Formula; Symmetry; Functional; Formation energy [eV/atom]; experiment
Zr2TiS4; C2/m; DFT (r2SCAN); -1.75; -
BaNiUS3; Cmcm; DFT (r2SCAN); -1.78; -
Tl2CdP2O7; C2/c; DFT (r2SCAN); -1.96; -
Y4NiGa; P21/m; DFT (r2SCAN); -0.34; -
CaNiGaSi; R3m; DFT (r2SCAN); -0.53; -
CmTa2O7; C2/m; DFT (r2SCAN); -3.06; -
Pb4Sn2Ta2O13; Imm2; DFT (r2SCAN); -2.12; -
columbite manganese niobate; -; r²SCAN+U; -2.86; -
C8H7IO3; P-1; r²SCAN+rVV10; -0.31; -
C28H30MnN4O8; P-1; r²SCAN+rVV10; -0.33; -
MnCrVS4; Cm; DFT (r2SCAN); -1.09; -
MgRh8; I4/mmm; DFT (r2SCAN); -0.06; -
NiCu5Al6; Cmmm; DFT (r2SCAN); -0.28; -
Li8SrCd4; I4/mmm; DFT (r2SCAN); -0.19; -
SrCaGa2Si2; P63/mmc; DFT (r2SCAN); -0.55; -
Ba2Pd6SnGe; C2/m; DFT (r2SCAN); -0.64; -
CsPb2TiCl8; P-1; r²SCAN+U+rVV10; -1.71; -
Ba4AgAu3; Pmm2; DFT (r2SCAN); -0.66; -
Y5Zr; Cm; DFT (r2SCAN); 0.07; -
Nb2CrRu; P4/mmm; DFT (r2SCAN); -0.16; -
K3Tl3MnO8; R-3m; DFT (r2SCAN); -1.33; -
HfPdCuIn; F-43m; DFT (r2SCAN); -0.48; -
Na3Sc2RhO6; C2/m; DFT (r2SCAN); -2.52; -
YZr3Al8; P3m1; DFT (r2SCAN); -0.58; -
MoAlB MAB phase; Cmcm; DFT (r2SCAN); -0.48; formation enthalpy -132 kJ/mol (layered orthorhombic MoAlB, ceramic, 298 K, thermal analysis and calorimetry with literature data for MoB and Al)
LaCo2Ga; R-3m; DFT (r2SCAN); -0.25; -
Ti2VIn; P4/mmm; DFT (r2SCAN); -0.19; -
PuMo2Si2C; P4/mmm; DFT (r2SCAN); -0.46; -
Y5Mn2Bi; I4/mcm; DFT (r2SCAN); -0.28; -
MgIn3Ga; P-1; DFT (r2SCAN); -0.03; -
Mn2PdTe4; C2/m; DFT (r2SCAN); -0.42; -
CsRbSiTe2Se; C2/m; r²SCAN+rVV10; -0.93; -